Q: What does r2SCAN+rVV10 give for the (11-1) surface of AgBi3S5 (C2/m)?
A: The VBM depth below vacuum is 5.12 eV.

Q: What does r²SCAN give for the monoclinic lanthanum(III) phosphate (011) surface?
A: The VBM depth below vacuum is 7.21 eV.

Experimentally, Zn2SnO4 (Fd-3m) has an ionisation energy of 7.94 eV.
Task: estimate the r2SCAN+rVV10 result for the inverse spinel dizinc stannate (100) surface (P4₁22, #91).
Answer: VBM depth below vacuum 6.39 eV

Task: estimate the r²SCAN result for the B1 cadmium monoxide (100) surface.
Answer: VBM depth below vacuum 4.98 eV

Task: estimate the r²SCAN result for the tetragonal GaZnAgS₃ (110) surface (I4̄2d, #122).
Answer: VBM depth below vacuum 6.21 eV

Q: What does r²SCAN give for the (11-2) surface of Hf3ZrO8 (P-1)?
A: The VBM depth below vacuum is 6.85 eV.

Q: What does r²SCAN give for the monoclinic Ca₈Mg₈As₇O₃₂PF₈ (100) surface (C2, #5)?
A: The VBM depth below vacuum is 6.30 eV.

Q: What does r2SCAN+U give for the (011̄) face of rhodonite (manganese(II) metasilicate) (P1̄, #2)?
A: The VBM depth below vacuum is 5.90 eV.

As measured, SnO2 (rutile, P42/mnm) has an ionisation energy of 8.5 eV.
Task: estimate the r²SCAN result for the cubic tin(IV) oxide (111) surface (Pa3̄, #205).
Answer: VBM depth below vacuum 8.02 eV

Q: What does r²SCAN give for the orthorhombic CdLi₂SiO₄ (010) surface (Pmn2₁, #31)?
A: The VBM depth below vacuum is 6.18 eV.

Task: estimate the r²SCAN result for the orthorhombic ZnMg₂Se₂S (110) surface (Cmc2₁, #36).
Answer: VBM depth below vacuum 6.50 eV

Task: estimate the r²SCAN result for the hexagonal BaLiP (101̄0) surface (P6₃/mmc, #194).
Answer: VBM depth below vacuum 3.20 eV

Q: What does r2SCAN+rVV10 give for the monoclinic InAg₃I₆ (001) surface (P2₁, #4)?
A: The VBM depth below vacuum is 6.09 eV.

Q: What does r2SCAN+rVV10 give for the (0001) surface of Mg2P2Se6 (R-3)?
A: The VBM depth below vacuum is 6.27 eV.

Task: estimate the r²SCAN result for the (100) surface of Cu2MnTe2 (F-43m).
Answer: VBM depth below vacuum 4.74 eV

Q: What does r²SCAN give for the rhombohedral calcium nitride fluoride (0001) surface (R3̄m, #166)?
A: The VBM depth below vacuum is 3.55 eV.

Q: What does r2SCAN+rVV10 give for the monoclinic lanthanum stannate (011) surface (P2₁/m, #11)?
A: The VBM depth below vacuum is 6.05 eV.

Q: What does r²SCAN give for the orthorhombic Y₂CaGe₄O₁₂ (021) surface (Cmme, #67)?
A: The VBM depth below vacuum is 6.42 eV.

Q: What does r2SCAN+rVV10 give for the orthorhombic Zn₂MgTe₃ (100) surface (Imm2, #44)?
A: The VBM depth below vacuum is 5.76 eV.

Task: estimate the r²SCAN result for the wurtzite-derived cadmium germanium nitride (100) surface.
Answer: VBM depth below vacuum 5.36 eV

Q: What does r²SCAN give for the monoclinic thorium titanate (111) surface (C2/c, #15)?
A: The VBM depth below vacuum is 7.10 eV.

Task: estimate the r²SCAN result for the beta-lithium boronitride (001) surface.
Answer: VBM depth below vacuum 3.69 eV

Task: estimate the r2SCAN+rVV10 result for the NaCl-type strontium monosulfide (100) surface.
Answer: VBM depth below vacuum 4.77 eV

Task: estimate the r²SCAN result for the (011) surface of beta-Al2TiO5 (Cmcm).
Answer: VBM depth below vacuum 7.19 eV

Q: What does r²SCAN give for the monoclinic Ir₃Sr₂O₈ (100) surface (C2/m, #12)?
A: The VBM depth below vacuum is 2.03 eV.

Task: estimate the r²SCAN result for the trigonal ScSiSe₃ (0001) surface (P3̄1m, #162).
Answer: VBM depth below vacuum 6.44 eV

Q: What does r2SCAN+U give for the orthorhombic Cr₂BiGdO₈ (010) surface (Imm2, #44)?
A: The VBM depth below vacuum is 5.62 eV.

Q: What does r²SCAN give for the trigonal Zn₂CaAs₂ (101̄1) surface (P3̄m1, #164)?
A: The VBM depth below vacuum is 4.02 eV.

Q: What does r2SCAN+rVV10 give for the (023) face of karrooite (magnesium dititanate)?
A: The VBM depth below vacuum is 7.14 eV.

Experimentally, the (110) surface of ZnTe (F-43m) has an ionisation energy of 5.76 eV ((110) face).
Q: What does r²SCAN give for the zinc-blende ZnTe (110) surface?
A: The VBM depth below vacuum is 5.40 eV.

Q: What does r²SCAN give for the orthorhombic aluminum orthotantalate (010) surface (Cmmm, #65)?
A: The VBM depth below vacuum is 7.46 eV.

Task: estimate the r²SCAN result for the trigonal PtCs₂C₂ (101̄0) surface (P3̄m1, #164).
Answer: VBM depth below vacuum 1.39 eV